According to SevenNet-0 (machine-learned potential), Al4NbRuTi2 (No. 47) (remark: doubtful: it relaxed to a cell whose proportions differ from the given one's by over 8%) has a volume of 15.8 Å³ per atom.
According to rVV10, Au3Cr (No. 221) has an elastic Debye temperature of 159.5 K.
According to LDA, MoPt6Zn (No. 123) has a computed band gap of 0.00 eV.
At the HSE06 level, CuLa (No. 194) shows a volume of 26.1 Å³ per atom.
According to r²SCAN, CaCo2SiSb (I4mm) (+1.2% biaxial strain in the (001) plane) has a volume of 17.2 Å³ per atom.
At the PBEsol level, Br3Hg (No. 5) shows a computed smallest direct gap of 2.026 eV.
According to PET-OMat-S (machine-learned potential), CaLuS2 (No. 166) has an elastic constant C44 of 64.53 GPa, a Poisson's ratio (Hill average) of 0.241, a longitudinal speed of sound in a polycrystal of 5.024 km/s, a transverse speed of sound in a polycrystal of 2.934 km/s and an elastic Debye temperature of 350.8 K.
At the GW (G0W0@PBEsol) level, β-cristobalite SiO2 (I-42d) (+1.5% shear strain between [110] and [001]) shows a computed smallest direct gap of 8.833 eV. As measured, unstrained SiO2 (P42/mnm) has an optical gap of 8.75 eV (single crystal, 290 K, optical absorption threshold).
At the r2SCAN+SOC level, AlIrMo3Nb3 (No. 146) shows a computed band gap of 0.00 eV.
According to PET-MAD-S 1.6+D3(BJ) (machine-learned potential), strontium hexafluorogermanate (No. 166) has a volume of 12.3 Å³ per atom.
According to MS-B86bl, NbPd (No. 51) has a density of states within about 0.2 eV of the Fermi level of 0.975 states/eV per atom and a mean Fermi velocity of 3.646 10⁵ m/s.
At the rigid-ion Morse (force field) level, ZnAl2O4 spinel (Fd-3m) shows a lowest optical phonon at the zone centre (negative if imaginary) of 192.4 cm⁻¹.
At the PBEsol level, caesium arsenate (No. 173) shows a volume of 28.9 Å³ per atom. Experiment gives Cs3AsO4 (Pnma) a volume of 23.30 Å³/atom (diffraction).
According to r²SCAN, AlCu2S3SeTl (No. 1) has a computed band gap of 0.28 eV.
At the HSE12 level, inverse Heusler FeGaMn2 (No. 216) (ε_biax = -2% in the (001) plane) (remark: doubtful) shows a volume of 15.6 Å³ per atom.
According to PET-OMat-S+D3(BJ) (machine-learned potential), FH4N (No. 186) (at 12 GPa) has a volume of 7.2 Å³ per atom. Measurements on FH4N (P63mc) at ambient pressure find a volume of 10.17 Å³/atom (diffraction).
At the HLE16 level, Ge2O8TiZr (No. 71) (at 5 GPa) shows a computed smallest direct gap of 1.691 eV.
According to r²SCAN, Heusler Co2MnSi (No. 225) (ε_biax = +1.5% in the (110) plane) has a density of 7.511 g/cm³, a mean distance to the nearest neighbour of 2.412 Å, a shortest distance from Co to its first shell of neighbours of 2.410 Å, a longest distance from Co to its first shell of neighbours of 2.459 Å and a strain normal to the (110) plane of -0.973 %.
According to WC, CoGeTi (No. 189) (ε_biax = +3.6% in the (0001) plane) has a spin polarisation near the Fermi level of 4.30 % and a largest spin moment on one atom of 0.473 μB.
According to MACE-MPA-0 (machine-learned potential), ZrTiNSe (P-6m2) has an elastic constant C44 of 80.95 GPa, a Poisson's ratio (Hill average) of 0.287, a longitudinal speed of sound in a polycrystal of 6.014 km/s, a transverse speed of sound in a polycrystal of 3.286 km/s and an elastic Debye temperature of 445.2 K.
At the r2SCAN+D3(BJ)+SOC level, Ba5S2Se4Sr (No. 12) shows an energy of mixing from Ba3SSe2 and Sr3SSe2 in the Immm structure of 9.710 meV/atom.
At the TM level, FeB-type MnB (Pnma) shows a volume of 8.2 Å³ per atom. Experiment gives it a volume of 8.59 Å³/atom (300 K, diffraction).
At the r²SCAN level, ScGaAlN3 (P3m1) (-0.75% biaxial strain in the (0001) plane) shows a lattice constant a of 3.004 Å, a lattice constant c of 7.365 Å, a density of 5.300 g/cm³, a mean distance to the nearest neighbour of 2.100 Å, a shortest distance from Al to its first shell of neighbours of 2.071 Å and a longest distance from Al to its first shell of neighbours of 2.071 Å.
At the MACE-MPA-0+D3(BJ) (machine-learned potential) level, As2SSe2 (No. 166) shows a lowest optical phonon at the zone centre (negative if imaginary) of 65.28 cm⁻¹.